monoclinic Sr₆Ag₃AlSn₂ (C2), under uniaxial strain of -1% in the [001] direction | r2SCAN meta-GGA | cell volume per atom: 33.1 Å³ per atom
trigonal silicon carbide (P3m1) | r2SCAN meta-GGA | cell volume per atom: 10.3 Å³ per atom [lab value: SiC (R3m): volume = 10.34 Å³/atom (diffraction)]
cubic La₄As (Pm3̄m) | LAK | cell volume per atom: 42.2 Å³ per atom
trigonal Zr₃S₅Te (P3m1), under uniaxial strain of -1.5% in the [112̄0] direction | rVV10 | cell volume per atom: 24.2 Å³ per atom
monoclinic ZnAsS₃ (C2/m) | rVV10 | cell volume per atom: 21.6 Å³ per atom
Sr2Au3Ga (Pmm2) | r2SCAN meta-GGA | cell volume per atom: 25.4 Å³ per atom
rhombohedral TaV₂N₃ (R32) | PET-OMat-S (machine-learned potential) | cell volume per atom: 9.4 Å³ per atom
C11b Cr2Al (I4/mmm), -0.8% biaxial strain in the (110) plane | HSE06 hybrid DFT | cell volume per atom: 12.1 Å³ per atom